Computed values

Compound; Space group; Case; Method; Calculated E_gap [eV]; lab value
NbMo(100) surface; P2/m, No. 10; film thickness 3.7 Å; PBEsol; 0.0; -
GeSiN2O; P21, No. 4; -; HSE06@PBE; 5.4; -
AgReO4; I41/a; -; HSE06@PBE; 3.6; -
LiBiS2; R-3m; -; HSE06@PBE; 2.0; -
BiSbSe2Te; R-3m, No. 166; free-standing 2D crystal, number of layers: 3; HSE06@PBE; 0.8; bulk BiSbSe2Te (tetradymite solid solution, R-3m): band gap = 0.3 eV (77 K, scanning tunneling spectroscopy)
CuAuSn(100) surface; I4/mmm, No. 139; film thickness 8.1 Å; PBEsol; 0.0; -
zinc-blende GaSb; F-43m; -; TPSS; 0.0; band gap = 0.8 eV (80 K, optical absorption edge)
barium diselenide; C2/c, No. 15; -; LDA; 0.5; -
rock-salt lead telluride(001) surface; Fm-3m, No. 225; film thickness 16.1 Å; SCAN; 0.9; bulk PbTe (Fm-3m): band gap = 0.31 eV (direct)
Pb3CdSeTe3; Pmmm; -; optB88-vdW; 0.0; -
wurtzite cadmium selenide(11-20) surface; -; film thickness 8.6 Å; PBE0@PBE; 3.1; bulk CdSe (P63mc): band gap = 1.74 eV (300 K)
rock-salt aluminum nitride(001) surface; -; film thickness 4.0 Å; PBEsol+D3; 3.2; bulk AlN (P63mc): band gap = 6.02 eV (298 K, direct)